DFT results

The neutral Bi vacancy in RbInBiH (space group #160) (32-atom cell) was studied in LDA (remark: doubtful: the moment doesn't fit the electron count, so bands are partly filled on this k-mesh), where its net spin magnetization integrated over the cell equals 0.524 μB and its largest atomic spin magnetic moment equals 0.116 μB.
Within r2SCAN+rVV10, the neutral O vacancy (next to 1 Mn and 1 Nb) in barium manganese niobate (space group #164) (30-atom cell, from the pure elements) is found to have a formation enthalpy of 6.2 eV.
Cr3Si4 (space group #139) was studied in PET-OMat-S (machine-learned potential), where its atomic volume equals 12 Å³ per atom.
Within r2SCAN, Sc12TiCu13O26 (space group #148) is found to have a lattice parameter along the a axis of 11.55 Å and a unit-cell parameter c of 17.05 Å.
K2NaCuF6 elpasolite was studied in r2SCAN, where its largest atomic spin magnetic moment equals 1.160 μB.
The (110) surface of HfAu2Zn (space group Fm-3m) (9.2 Å film) was studied in r2SCAN, where its calculated electronic band gap equals 0.0 eV.
A Ge dopant on a Co site in B2 cobalt aluminide (space group #221) (1 in 16) was studied in PBEsol+SOC, where its electronic density of states near the Fermi level (within about 0.4 eV) equals 0.554 states/eV per atom, its net spin magnetization integrated over the cell equals 1.522 μB, its largest atomic spin magnetic moment equals 0.164 μB and its max. abs. orbital moment on a single atom equals 0.008 μB.
A Si dopant on a Sb site (site 3 of 3) in In2AsSb (space group #6) (1 in 6) was studied in r2SCAN, where its energy of substitution equals 1.2 eV.
A Cu dopant on a Mg site in bridgmanite (magnesium metasilicate) (space group #62) (1 in 8) was studied in LDA (remark: doubtful: it includes the strain energy of another functional's geometry), where its energy of substitution equals 5.8 eV.
Within PBEsol, the (001) surface of NbCoGe (space group Pnma) (3.5 Å film) is found to have a work function φ of 4.2 eV.
Within r2SCAN, a (10-10)-oriented surface of Zr2NiP2 (space group #194) (6.5 Å film) is found to have a mean nearest-neighbour (NN) spacing of 2.387 Å, a slab thickness between the outermost nuclei of 5.144 Å and a minimum atomic pair distance r_min of 2.065 Å.
YRhAl4Ge2 (space group #166) was studied in r2SCAN, where its electronic density of states near the Fermi level (within about 0.4 eV) equals 0.242 states/eV per atom.
A Br dopant on a Se site in Ba2Ag2SeTeF2 (space group #99) (1 in 4) was studied in r2SCAN, where its energy of substitution equals 0.7 eV.
A (1 1 1)-oriented surface of vacancy-ordered double perovskite rubidium hexaiodopalladate (12.8 Å film) was studied in rev-vdW-DF2 (remark: doubtful: the gap is so narrow that the bands may be crossed or inverted), where its calculated electronic band gap equals 0.1 eV.
Within PBEsol, Pd5Zn (space group C2/m) is found to have a compression modulus of 192 GPa.
Within r2SCAN+D3(BJ)-ATM, the (11-20) surface of Ba2MgSn6 (space group P-3m1) (10.4 Å film) is found to have a surface energy σ of 0.6 J/m².
Within PBEsol, neutral H at an interstitial site in Ta14WMo (space group #123) (32-atom cell, from the pure elements) is found to have a formation enthalpy of -0.5 eV.
The (10-10) surface of CoO (space group P63mc) (11.7 Å film) was studied in TASK (remark: not the ground state), where its net spin moment equals 1.5 μB/atom.
Within r2SCAN, neutral H at an interstitial site in Sc8As3Te3Se (space group #166) (30-atom cell, from the pure elements) is found to have a formation enthalpy of -0.6 eV.
Within PBEsol, neutral Ar at an interstitial site in CaCu2SiS4 (space group #121) (32-atom cell, from the pure elements) is found to have a formation enthalpy of 2.8 eV.
GdOCl (space group P4/nmm) was studied in SOGGA, where its largest atomic spin magnetic moment equals 6.783 μB.
A Bi dopant on a Pt site in 1T-platinum diselenide (space group #164) (1 in 9) was studied in HSE06+D3(BJ) (remark: doubtful: it relaxed to a cell whose proportions differ from the given one's by over 8%), where its energy of substitution equals 1.9 eV.
Within MACE-MPA-0 (machine-learned potential), Ti5Nb5Mo2 (space group #12) is found to have a VRH shear modulus G of 26.11 GPa, a modulus of elasticity (Hill average) of 73.83 GPa and a polycrystalline Poisson's ratio ν (Hill average) of 0.414.
A Bi dopant on a Co site in D019 WCo3 (1 in 18) was studied in r2SCAN, where its lattice parameter along the a axis equals 5.142 Å, its unit-cell parameter c equals 4.195 Å, its mean distance between the dopant and its 12 nearest neighbours equals 2.678 Å and its relative change in volume per atom equals 5.221 %.
Within rVV10, CaBi2S4 (space group R-3m) is found to have an average electron effective mass of 0.26 m_0.
Ga substituting for Si in TiSiO4 (space group F-43m) (1 in 4) was studied in WC (remark: doubtful: it includes the strain energy of another functional's geometry), where its energy of substitution equals 5.8 eV.
Be4Hg2Zn2Te5Se3 (space group #8) was studied in MACE-MPA-0+D3(BJ) (machine-learned potential), where its atomic volume equals 24 Å³ per atom.
A (11-20)-oriented surface of Cd2Zn2S3Te (space group #160) (6.1 Å film) was studied in N12-SX, where its ionisation energy equals 6.0 eV.
Within r2SCAN, hexagonal FeNiGe (remark: not the ground state) is found to have a lattice parameter along the a axis of 4.069 Å, a unit-cell parameter c of 5.073 Å, a mass density of 8.547 g/cm3, a mean nearest-neighbour (NN) spacing of 2.411 Å and a minimum atomic pair distance r_min of 2.349 Å. In the lab, it shows a = 4.025, c = 5.085 Å (300 K, powder X-ray diffraction).
Pb4SnS4Se (space group #8) was studied in HSE06, where its calculated electronic band gap equals 0.6 eV.
Within vdW-DF3-opt2, an Au dopant on a Pd site (site 2 of 2) in Pd2Al (space group #62) (1 in 16) is found to have an electronic density of states near the Fermi level (within about 0.4 eV) of 0.344 states/eV per atom.
A neutral Co vacancy in TiCoAl4 (space group Amm2) (36-atom cell, from the pure elements) was studied in r2SCAN, where its formation enthalpy equals 1.3 eV.